Crystal	Space group	Functional	Formation energy [eV/atom]	experimental value
Hg2SO4	C2/c	r2SCAN+rVV10	-1.05	Hg2SO4 (P2/c): formation enthalpy = -740 kJ/mol (298.15 K, CODATA evaluation of measurements)
Sc3GaS6	Cmc2_1	DFT (PBEsol)	-1.61	-
BaRhPdAs2	I-4m2	DFT (PBEsol)	-0.76	-
KSbF6	P312	DFT (PBEsol)	-2.56	-
Ca2PI	R-3m	r2SCAN+rVV10	-1.65	-
BiI2Br	Immm	r2SCAN+D4	-0.58	-
CsBiF4	P2_1	rev-vdW-DF2	-2.67	-
full-Heusler Rh2MnSn	-	r2SCAN meta-GGA	-0.60	-
Ba2ZrS4	Cmce	r2SCAN meta-GGA	-2.23	-
TaO2F	Pmma	HSE06 hybrid DFT	-3.13	-
PbCdCl4	I4_1/a	r2SCAN+rVV10	-1.41	-
La2CoGaO6	P4/m	r2SCAN+U	-2.78	-
LiScSi	P-62m	r2SCAN meta-GGA	-0.60	-
LiCdSb3O6	R3	r2SCAN meta-GGA	-1.28	-
TlPd3O4	Fm-3m	r2SCAN meta-GGA	-0.73	-
LaHI2	R3m	r2SCAN+rVV10	-1.51	-
HfTaN3	Pmm2	r2SCAN meta-GGA	-1.35	-
SbOI	P2_1	r2SCAN meta-GGA	-0.93	-
HfZnAs2	P3m1	HSE06 hybrid DFT	-0.61	-
Ti2WGe2	P4/mbm	r2SCAN meta-GGA	-0.51	-
InAlS3	Cc	HSE06+D3	-0.97	-
Ba2CaLaSb3	Pnma	r2SCAN+rVV10	-1.30	-
Pt4PbSb7	R3	r2SCAN meta-GGA	-0.46	-
In5Sn3	Cmcm	r2SCAN meta-GGA	0.06	-
LiSrLaI6	P-31c	r2SCAN meta-GGA	-1.71	-
CuMg2TaO5	Cm	r2SCAN meta-GGA	-2.63	-
Ga6PbSi4	R-3c	r2SCAN meta-GGA	0.33	-
MgPd4In3	Im-3m	DFT (PBEsol)	-0.61	-
ScHf2S4	Cmmm	DFT (PBEsol)	-1.71	-
LuZn2	Imma	r2SCAN meta-GGA	-0.42	-
MgPdPtSn2	P3m1	r2SCAN meta-GGA	-0.58	-
V2SnC MAX phase	P63/mmc	DFT (PBEsol)	-0.42	-